Simulation summary

r2SCAN gives InGaMgO4 (R3m) a lowest optical phonon at the zone centre (negative if imaginary) of 101.3 cm⁻¹.
r2SCAN gives Zn₄OTeS₂ (P4̄2m) a mean electron mass of 0.13 electron masses.
LDA gives Ga₂AlP₂As (Cm) an energy of formation of -0.43 eV per atom.
PET-MAD-S 1.6 (machine-learned potential) predicts that NaBe4As3 (P4/mmm) has an energy of formation of -0.30 eV per atom.
PBEsol gives V₆GaSb (vanadium gallium antimonide) (Pm3̄) a volume of 13.9 Å³ per atom.
HSE06 predicts that Ga3AlN4 (P-43m) has a calculated smallest direct gap of 3.631 eV. In the lab, Ga3AlN4 (alloy, P63mc) shows a band gap of 3.95 eV (film, 106 nm, 300 K, spectroscopic ellipsometry).
AM05 predicts that intermetallic Nb₂W₅ (R3̄m) has a volume of 16.0 Å³ per atom.
HSE06 gives intermetallic ZrCoZnIn (F4̄3m) a calculated smallest direct gap of 1.133 eV.
SevenNet-0+D3(BJ) (machine-learned potential) gives ordered Mg₀.₂Cd₀.₄Zn₀.₄O (R3m) (biaxially strained by +2% in the (101̄0) plane) a volume of 14.0 Å³ per atom.
AM05 gives YRuIrSi2 (I-4m2) a density of states within about 0.2 eV of the Fermi level of 0.318 states/eV per atom.
PBEsol predicts that intermetallic SrCaPt₂Cd (Imm2) has a lowest optical phonon at the zone centre (negative if imaginary) of 74.97 cm⁻¹.
PBEsol+DMFT predicts that CrAs₂ (chromium arsenide) (C2/m) ([001] axis strained uniaxially by +3%) has a largest lasting moment of a d shell in the paramagnet of 0.389 μB, a largest instantaneous moment of a d shell of 2.006 μB and a mass enhancement of the quasiparticles of 1.363.